When Ba2CoMoO6 [Fm-3m] is calculated with DFT (r2SCAN), the volume is 13.1 Å³ per atom. In the lab, Ba2CoMoO6 (Fm-3m) shows a volume of 13.22 Å³/atom (diffraction).
We ran PET-OMat-S (machine-learned potential) on ordered Ta3Sn0.5Ge0.5 [Pm-3] and found that its volume is 18.2 Å³ per atom.
We ran PET-OMAD-S (machine-learned potential) on rock-salt TiN [Fm-3m] (-0.75% biaxial strain in the (001) plane) and found that its volume is 9.2 Å³ per atom. Experiment gives unstrained TiN (Fm-3m) a volume of 9.51 Å³/atom (diffraction).
When ordered Ta0.25Nb0.75N [C2/m] is calculated with MACE-MPA-0 (machine-learned potential), the volume is 11.2 Å³ per atom.
When Re3S4Cl [P-1] is calculated with PBE+D3(BJ), the volume is 20.1 Å³ per atom.
When Co2Ir [I4/mmm] (at a pressure of 5 GPa) is calculated with CHGNet 0.3.0 (machine-learned potential), the volume is 11.7 Å³ per atom.
When KHF2 [I4/mcm] is calculated with DFT-PBE, the volume is 14.2 Å³ per atom. When it is measured, the volume is 13.68 Å³/atom (diffraction).
We ran MACE-MPA-0 (machine-learned potential) on MnCo2 [P-3m1] and found that its volume is 10.9 Å³ per atom.